Simulation summary

According to DFT-r2SCAN, tetragonal HfZrTi2S8 in P422, no. 89 has a calculated Eg of 0.37 eV. According to HSE06@PBE, normal spinel Mg2SnO4 in Fd-3m, no. 227 has a calculated Eg of 3.53 eV. In the lab, Sb2Te3 (R-3m) shows a band gap of 0.3 eV (300 K). According to HSEsol, monoclinic Sb2Te3 in C2/c, no. 15 (remark: doubtful: the run may have ended in a false, metastable or unconverged electronic or spin state) has a calculated Eg of 0.00 eV. When unstrained ScAs (Fm-3m) is measured, the band gap is 0 eV (metallic, no gap). According to DFT-PBE, ScAs in Fm-3m (on the lattice of YAs) has a calculated Eg of 0.00 eV. At the DFT (LDA) level, rhombohedral TiZrC2 in R-3m, no. 166 shows a calculated Eg of 0.00 eV. According to DFT-r2SCAN, tetragonal LaFePtSi2 in I-4m2, no. 119 has a calculated Eg of 0.00 eV. At the DFT-HSE06 level, Pb6SSe2Te3 in C2 shows a calculated Eg of 1.04 eV. At the GLLB-SC level, tetragonal HfZrO4 in P-4m2, no. 115 shows a calculated Eg of 7.41 eV. At the GLLB-SC level, an ultrathin sheet of Sc2SeTe2 shows a calculated Eg of 1.37 eV. At the LDA+SOC level, trigonal NaInCl4 in P3m1, no. 156 (lattice parameters set to NaInBr4 values) shows a calculated Eg of 0.00 eV. According to WC, CrTiCN in R3m (+2% biaxial strain in the (0001) plane) (remark: not the ground state) has a calculated Eg of 0.00 eV. According to DFT-HSE06, monoclinic Cd3ZnTe2Se2 in Pm, no. 6 (biaxial ε∥ = -2.25%, (001) plane) has a calculated Eg of 1.34 eV.